First-principles data

crystal  space group  case  experiment  functional  volume [Å³ per atom]
Ge2O6ScTa  Fm-3m, cubic  at a pressure of 4.5 GPa  -  PBEsol  12
Mg4SeTe3  P-4m2  +0.75% biaxial strain in the (100) plane  -  MACE-MPA-0 (machine-learned potential)  33
Li2AgIn  F-43m  -  volume = 17.74 Å³/atom (diffraction)  PBE  18
HfN2Ta  P3m1, trigonal  -  -  PBEsol  14
Co7Ge6Zr4  Im-3m, cubic  uniaxial [001] strain of +1%  -  PBE  14
Mg3Se2Te  P6_3mc, hexagonal  -  -  PET-OMAD-S+D3(BJ) (machine-learned potential)  27
epsilon-cobalt monosilicide  -  -  -  PBE  11
AlB3N4  Imm2, orthorhombic  at a pressure of 4 GPa  -  GFN1-xTB (tight binding)  9
ordered Ta0.5Nb0.5Al3  C2/m, monoclinic  uniaxial [001] strain of +2.4%  -  CHGNet 0.3.0 (machine-learned potential)  16
Ba3BAsO3  P63/mmc  -  volume = 22.50 Å³/atom (diffraction)  MACE-MPA-0 (machine-learned potential)  23
ordered Ga0.5Al0.5N  Cm, monoclinic  Cm ordering, 56% unlike pairs  -  PBE  11
AlAs6B5  Amm2, orthorhombic  -  -  PBE+D3(BJ)  19
GaMo4S4Se4  Cm, monoclinic  uniaxial [001] strain of -0.75%  -  PET-OMat-S (machine-learned potential)  19
α-titanium  P6_3/mmc, hexagonal  (0001) plane strained biaxially by -0.5%  unstrained Ti (P63/mmc): volume = 17.64 Å³/atom (diffraction)  MEAM (force field)  17
Ge2N2O  Cmc2_1, orthorhombic  -  volume = 13.68 Å³/atom (diffraction)  PBEsol  14
SSnTe  P3m1, trigonal  at a pressure of 4 GPa  -  vdW-DF-cx  24